Calculated properties

We ran HSE06@PBE on a (11-20) slab of lanthanum aluminum hydride LaAlH6 (space group R-3m, #166) (12.9 Å film) and found that its valence band maximum below the vacuum level is 5.9 eV.

We ran DFT-PBE on a thin (0001)-oriented layer of silver (Ag) (about 12 Å thick) and found that its density of states N(E) averaged over approximately EF ± 0.2 eV is 0.290 states/eV per atom.

When ordered Na0.5K0.5Cl (11-20) (space group R-3m, #166) (8.5 Å film) is calculated with DFT-PBE, the average nearest-neighbor distance is 2.820 Å, the slab thickness between the outermost nuclei is 6.649 Å and the minimum distance between any two atoms is 2.694 Å.

We ran DFT-PBEsol on bcc gold and found that its volume per atom is 17 A^3/atom. As measured, Au (Fm-3m) has a volume of 16.96 Å³/atom (diffraction).

We ran DFT-r2SCAN on Cd2ZnSSe2 (100) (space group I-4m2, #119) (10.5 Å film) and found that its computed direct gap Eg,dir is 1.827 eV.

We ran DFT (LDA) on MgCd4STe4 (010) (space group Cm, #8) (6.9 Å film) (remark: doubtful: it includes the strain energy of another functional's geometry) and found that its E_surf is 0.4 J/m².

When iridium monosilicide (IrSi) (space group P213, #198) is calculated with DFT-r2SCAN (remark: doubtful: it includes the strain energy of another functional's geometry), the enthalpy of formation is -0.6 eV/atom. In the lab, IrSi (Pnma) shows a formation enthalpy of -134 kJ/mol (298 K).

When Sn substituting for Ga in Ga2S2Te (space group I41md) (1 in 12) is calculated with PBE0 (remark: doubtful), the computed width of the largest electronic gap close to EF is 1.449 eV.

We ran DFT-r2SCAN on a (100) slab of Fe-Ni compound Fe2Ni (space group C2/m, #12) (6.1 Å film) and found that its computed Eg is 0.0 eV.

We ran DFT-PBE on the cadmium gallium tin oxide Cd3Ga2SnO8 (space group Cm, #8) and found that its average distance from Ga to its 5 nearest neighbors is 1.983 Å.

When a (010) slab of indium aluminum gallium arsenide In4AlGaAs6 (space group Cm, #8) (12.6 Å film) is calculated with DFT-PBE, the electron affinity χ is 3.9 eV.

We ran HSE06@PBE on the (100) surface of AlGa2N3 (space group Imm2) (9.5 Å film) and found that its electron affinity χ is 3.4 eV.

When a P dopant on a Se site (P_Se) in a sheet of molybdenum diselenide (MoSe2) (1 in 24) is calculated with HSEsol, the computed width of the largest electronic gap close to EF is 1.627 eV, the computed gap between the highest occupied and lowest unoccupied levels is 0.348 eV, the total spin moment ms of the cell is 1 Bohr magnetons and the largest local spin magnetic moment μ_spin is 0.213 Bohr magnetons.

When ordered Sc0.75Al0.25N (010) (space group C2/m, #12) (7.8 Å film) is calculated with DFT-PBE, the computed Eg is 0.7 eV.

When a P dopant on an O site (P_O) (site 3 of 3) in BST50 (BaSrTi2O6) (space group Amm2, #38) (8.33% P) is calculated with DFT-PBE, the unit-cell edge length a is 8.354 Å, the b is 5.755 Å, the c-axis lattice parameter is 5.825 Å, the doped-site bond distance d_avg, averaged over the 2 nearest neighbours is 2.431 Å and the relative change in volume per atom is 8.504 %.

We ran DFT (LDA) on beta-MgPd3 (space group Pm-3m) and found that its density of states N(E) averaged over approximately EF ± 0.2 eV is 0.992 states/eV per atom and its average Fermi velocity is 3.582 10⁵ m/s.